DFT results

According to rev-vdW-DF2, TiTaPtS$_6$ [#1] (remark: doubtful: it relaxed to a cell whose proportions differ from the given one's by over 8%) has a cell volume per atom of 19 Å³/atom.
According to SevenNet-0 (machine-learned potential), PtTa$_2$Se$_6$ [#12] (remark: doubtful: it includes the strain energy of another functional's geometry) has an E$_{form}$ of -0.7 eV atom⁻¹.
According to MS-B86bl, the (100) surface of Ti2Al [Pnma] (10.2 Å film) (remark: doubtful: it includes the strain energy of another functional's geometry) has a surface energy of 2.0 J m-2.
According to DFT (PBEsol), palladium replacing rhodium in IrRh$_2$Co$_4$ [#12] (1 out of 10) has an energy of substitution of 0.2 eV.
According to PET-OMat-S (machine-learned potential), the Zn$_4$O$_3$S (100) surface [#121] (11.9 Å thick film) has a surface energy of 1.4 J m-2.
At the DFT (PBEsol) level, the MoIr (101) surface [#123] (8.9 Å thick film) shows a surface energy of 2.8 J m-2.
According to WC, the TiCoGeSi (100) surface [#31] (7.6 Å thick film) (remark: doubtful: it includes the strain energy of another functional's geometry) has a surface energy of 1.6 J m-2.
At the DFT (PBEsol) level, Pt$_3$TiNi$_2$Al$_9$ [#146] shows a cell volume per atom of 16 Å³/atom.
According to DFT (r2SCAN), the Fe$_3$Co$_2$ (001) surface [#139] (21.1 Å thick film) has a net magnetic moment μ of 2.5 μB/atom.
At the DFT (r2SCAN) level, the Nb$_3$Ir$_4$Zn (110) surface [#123] (10.1 Å thick film) shows a mean nearest-neighbour (NN) spacing of 2.641 Å, a vertical distance between the film's topmost and bottommost nuclei of 9.200 Å and a minimum distance between any two atoms of 2.564 Å.
According to hybrid DFT (HSE06), the Co$_5$Si (101) surface [#123] (9.9 Å thick film) (remark: doubtful: the cells may be in different spin or electronic states, so their differences needn't come from the stated change) has a DOS within ~0.2 eV of E$_F$ of 0.239 states/eV per atom, a spin polarisation in the vicinity of the Fermi level of 1.05 % and a highest spin magnetic moment among all atomic sites of 2.265 μ_B.
At the r2SCAN+SOC level, ZrTi$_4$Ir [#12] (remark: doubtful: it includes the strain energy of another functional's geometry) shows an E$_{form}$ of -0.4 eV atom⁻¹.
At the DFT (LDA) level, AgAuIn2O4 [P2/m] shows a harmonic mean of the directional hole effective masses of 0.531 m_0.
According to hybrid DFT (HSE06), NaLa$_2$NbO$_6$ [#146] has a calculated largest energy gap near the Fermi level of 5.341 eV and a calculated energy separation between the highest filled and lowest empty states of 5.341 eV.
At the hybrid DFT (HSE06) level, the (10-10) surface of HgBi2 [P-3m1] (15.6 Å film) (remark: doubtful: it includes the strain energy of another functional's geometry) shows a surface energy of 0.5 J m-2.
According to DFT (LDA), aluminum replacing tin (site 4 of 4) in Sn$_4$S$_6$SeTe [#156] (1 out of 16) has a DOS within ~0.4 eV of E$_F$ of 0.261 states/eV per atom.
At the DFT (r2SCAN) level, the Cu$_2$Ni$_3$Ge$_2$ (0001) surface [#166] (12.3 Å thick film) shows a surface energy of 1.2 J m-2.
According to SCAN+rVV10, As substituting for Se (next to 3 Pt) in Sn4PtS8Se2 [P3m1] (1 in 6) (remark: doubtful: it includes the strain energy of another functional's geometry) has an energy of substitution of 0.8 eV.
According to DFT (r2SCAN), a neutral Se-on-Ga antisite in ZrGaSe [P4/nmm] (24-atom cell) has a DOS within ~0.4 eV of E$_F$ of 0.283 states/eV per atom.
At the r2SCAN+rVV10 level, the CoNi$_2$Te$_2$ (010) surface [#72] (15.5 Å thick film) (remark: doubtful: it includes the strain energy of another functional's geometry) shows a surface energy of 0.6 J m-2.
According to hybrid DFT (HSE06), the BaCa$_3$Ge$_2$ (110) surface [#26] (8.6 Å thick film) has a calculated E$_{gap}$ of 0.5 eV.
According to BEEF-vdW, Ta$_2$WMoN$_4$ [#10] has a DOS within ~0.4 eV of E$_F$ of 0.398 states/eV per atom.
According to r2SCAN+SOC, a neutral Pd vacancy in Hf4PdCu [P4/mmm] (54-atom cell, from the pure elements) (remark: doubtful: it includes the strain energy of another functional's geometry) has a formation energy of 2.3 eV.
According to DFT (r2SCAN), the Hf$_3$Zr$_2$Ti$_2$N$_7$ (100) surface [#12] (9.8 Å thick film) has a mean nearest-neighbour (NN) spacing of 2.116 Å, a vertical distance between the film's topmost and bottommost nuclei of 9.074 Å and a minimum distance between any two atoms of 1.978 Å.
At the DFT (PBEsol) level, a neutral Cu-on-Ce antisite defect in L21 CeCu₂In (32-atom supercell) shows a DOS within ~0.4 eV of E$_F$ of 1.877 states/eV per atom, a spin polarisation in the vicinity of the Fermi level of 33.63 % and a highest spin magnetic moment among all atomic sites of 0.382 μ_B.
According to HSEsol, the Fe$_5$Si (101) surface [#123] (10.6 Å thick film) has a DOS within ~0.2 eV of E$_F$ of 0.291 states/eV per atom, a spin polarisation in the vicinity of the Fermi level of -31.01 % and a highest spin magnetic moment among all atomic sites of 3.205 μ_B.
At the r2SCAN+rVV10 level, the MgNi$_2$Cu$_3$ (0001) surface [#166] (6.3 Å thick film) shows a calculated E$_{gap}$ of 0.0 eV.
At the DFT (r2SCAN) level, RbScGaF7 [Amm2] (remark: doubtful) shows a harmonic mean of the directional hole effective masses of 8.239 m_0.
In the lab, CaBe2P2 (P-3m1) shows a = 3.76, c = 6.641 Å (Guinier X-ray powder diffraction). According to hybrid DFT (HSE06), CaBe2P2 [P-3m1] has a unit cell dimension a of 3.732 Å, a length of lattice vector c of 6.607 Å, a density of 2.502 g/cm^3, a mean nearest-neighbour (NN) spacing of 2.357 Å and a minimum distance between any two atoms of 2.230 Å.
According to vdW-DF-cx, the Co$_2$NiCu$_3$ (11$\bar{2}$0) surface [#156] (7.4 Å thick film) (remark: doubtful: it includes the strain energy of another functional's geometry) has a surface energy of 2.7 J m-2.
According to r2SCAN+rVV10, InGaAl₂P₄(100) surface [I4̄2m] (11.1 Å thick film) has an electron affinity (EA) of 4.2 eV.
At the r2SCAN+SOC level, Ga$_5$P$_4$Sb [#8] (remark: doubtful) shows a harmonic mean of the directional hole effective masses of 0.202 m_0.